First-principles data

* WMoSe2S2 in #156: r2SCAN+rVV10 cell volume per atom 19 A^3/atom
* WPN in #187: HSE06 cell volume per atom 12 A^3/atom
* AlPO4 in #148: r2SCAN+rVV10 cell volume per atom 15 A^3/atom; vs lab value: AlPO4 (P3121): volume = 12.89 Å³/atom (diffraction)
* intermetallic Fe6Co3Pd in #123: r2SCAN cell volume per atom 12 A^3/atom
* Be3AlN3 (beryllium aluminum nitride) in #194: r2SCAN cell volume per atom 7 A^3/atom
* PrEr3S6 in P21/m: r2SCAN cell volume per atom 23 A^3/atom
* LuTiO3 (lutetium titanium oxide) in #148: r2SCAN cell volume per atom 12 A^3/atom
* Ta3Mo18Tc4S47 (tantalum molybdenum technetium sulfide) in #143: r2SCAN+rVV10 cell volume per atom 18 A^3/atom